Li<sub>3</sub>AcAs<sub>2</sub> [P-3m1, no. 164] | N12-SX | calculated electronic band gap: 0.94 eV
BiInTe<sub>3</sub> [R3m, no. 160], on the lattice of BiAsTe3 | HSE06+D3 | average nearest-neighbour interatomic distance: 2.952 Å | average distance from the In site to its 6 nearest neighbors: 2.958 Å
SnSiO4 [P312], -1.5% biaxial strain in the (0001) plane | r2SCAN | V/N: 19.0 Å³/atom
In<sub>3</sub>Al<sub>2</sub>N<sub>2</sub>P<sub>3</sub> [R3m, no. 160] | PET-MAD-S 1.6 (machine-learned potential) | bulk modulus B<sub>0</sub>: 92 GPa
PdCo<sub>2</sub>Sn<sub>4</sub> [C2/m, no. 12] | MACE-MPA-0 (machine-learned potential) | V/N: 18.9 Å³/atom
Ba<sub>2</sub>CaNbO<sub>6</sub> [C2/m, no. 12] | r2SCAN | lattice parameter a: 10.41 Å | unit cell dimension b: 5.998 Å | c: 6.049 Å | density ρ: 5.430 g/cm^3 | average nearest-neighbour interatomic distance: 2.168 Å | conventional unit-cell parameter β: 125.4 degrees
Co<sub>3</sub>Pd<sub>5</sub> [P4/mmm, no. 123] | PBEsol | net spin moment: 0.94 μB per atom
TiNb<sub>2</sub>MoS<sub>8</sub> [Imm2, no. 44], at 0.5 GPa | rev-vdW-DF2 | DOS near E<sub>F</sub> (about ±0.4 eV): 0.650 states/eV per atom
ZrNbN [P4/nmm, no. 129] | HSE06 (remark: without LO-TO splitting) | highest Γ-point phonon frequency: 544 cm-1
W<sub>4</sub>Fe<sub>5</sub>Ge [P4/mmm, no. 123] | r2SCAN | formation energy per atom: 0.22 eV/atom
Ta4Te7S [Pm], +4.5% biaxial strain in the (001) plane | r²SCAN+rVV10 | DOS near E<sub>F</sub> (about ±0.4 eV): 0.537 states/eV per atom
Al<sub>3</sub>B<sub>2</sub>P<sub>5</sub> [I-4m2, no. 119], on the lattice of Al3B2As5 | TASK | directionally averaged hole effective mass (harmonic mean): 0.387 m_e
VNi<sub>2</sub>Se<sub>6</sub> [C2/m, no. 12] | r²SCAN+rVV10 | net spin moment: 0.18 μB per atom
Zr2MnIr2RuAl2 [P-4m2] | MACE-MPA-0 (machine-learned potential) | frequency of the lowest Γ-point optical mode (negative values denote imaginary frequencies): 97.43 cm-1
Ga<sub>2</sub>Sn<sub>4</sub>BiAs [Aem2, no. 39], +3.6% biaxial strain in the (001) plane, other dimensions held | LDA | DOS near E<sub>F</sub> (about ±0.4 eV): 0.204 states/eV per atom
Sc<sub>6</sub>CN<sub>2</sub> [C2/m, no. 12] | PBEsol | calculated electronic band gap: 0.00 eV
BaCdMnO4 [Fmm2] | r2SCAN | formation energy per atom: -2.04 eV/atom
MgTiF<sub>6</sub> [P-31c, no. 163], +3% uniaxial strain along [0001] | HSE06 | calculated electronic band gap: 6.95 eV
Li<sub>2</sub>CaZrAs<sub>4</sub> [P4mm, no. 99], -0.75% biaxial strain in the (110) plane | r2SCAN | calculated electronic band gap: 0.00 eV
Ir<sub>5</sub>Pt<sub>3</sub>Ni<sub>2</sub> [Cm, no. 8], Cm order with 48% unlike pairs | r2SCAN | DOS near E<sub>F</sub> (about ±0.2 eV): 1.203 states/eV per atom | energy measured from that of the Cm ordering with an unlike-pair fraction of 52%: -2.492 meV atom⁻¹
In4Se3S2 [C2/m] | HSE06 | DOS near E<sub>F</sub> (about ±0.2 eV): 0.214 states/eV per atom
HfZr3Sb2As2 [P3m1] | r²SCAN+SOC (remark: doubtful) | DOS near E<sub>F</sub> (about ±0.2 eV): 0.247 states/eV per atom
CuMn<sub>2</sub>O<sub>4</sub> [Fd-3m, no. 227], spins tetrahedral | WC | net spin moment: 0.00 μB per atom
Sc<sub>5</sub>NiAg<sub>4</sub> [P4/mmm, no. 123] | PBEsol | V/N: 18.5 Å³/atom
Co<sub>2</sub>Ni<sub>2</sub>Cu<sub>3</sub> [Imm2, no. 44], at 16 GPa | r2SCAN | calculated electronic band gap: 0.00 eV
AgFeSnSe<sub>4</sub> [Imma, no. 74] | PBEsol | net spin moment: 0.14 μB per atom
Nb<sub>6</sub>GaPt [Pm-3, no. 200] | LDA | DOS near E<sub>F</sub> (about ±0.2 eV): 1.499 states/eV per atom
MnLi4Au [Cmmm] | SevenNet-l3i5 (machine-learned potential) (remark: not the ground state) | bulk modulus B<sub>0</sub>: 51 GPa
ScNiC2 [Amm2] | MACE-MPA-0 (machine-learned potential) | formation energy per atom: -0.38 eV/atom
BaMnSb<sub>2</sub>O<sub>8</sub> [C2/m, no. 12] | r2SCAN (remark: doubtful) | electron effective mass: 1.19 m_e
Pd<sub>2</sub>Si<sub>3</sub>Ge [Pn-3m, no. 224] | r2SCAN | density ρ: 6.187 g/cm^3 | average nearest-neighbour interatomic distance: 2.526 Å | lattice parameter a: 5.833 Å | average distance from the Pd site to its 8 nearest neighbors: 2.526 Å
TaSi2 [Pnma], on the lattice of MoSi2 | HSE06 | calculated electronic band gap: 0.00 eV [experiment: unstrained TaSi2 (P6422): band gap 0 eV (a metal, no gap)]